First-principles data

| formula | space group | case | functional | volume per atom [Å³ per atom] | measured |
|---|---|---|---|---|---|
| 1T-NiTe2 | - | - | DFT (LDA) | 21 | volume = 22.94 Å³/atom (diffraction) |
| SbTaO4 | Cmmm, #65 | - | DFT-PBE | 14 | SbTaO4 (Pnna): volume = 13.37 Å³/atom (diffraction) |
| MoV3O8 (molybdenum vanadium oxide) | Cm, #8 | - | DFT (LDA) | 11 | - |
| Hf3N4 (hafnium nitride) | I-43d, #220 | +1.6% biaxial strain parallel to (001) | SevenNet-l3i5 (machine-learned potential) | 16 | - |
| V2AlC MAX phase | - | uniaxial strain ε = +3% along [0001] | PET-OMat-S (machine-learned potential) | 12 | - |
| Sr3Hf2ZrO9 (strontium hafnium zirconium oxide) | P4/mmm, #123 | -1.5% biaxial strain parallel to (001) | DFT-r2SCAN | 14 | - |
| Ir-Sn compound IrSn2 | Fm-3m, #225 | under 3 GPa | PW91 | 22 | IrSn2 (Fm-3m) at ambient pressure: volume = 21.22 Å³/atom (diffraction) |
| HfSSe | P-3m1, #164 | - | rev-vdW-DF2 | 23 | - |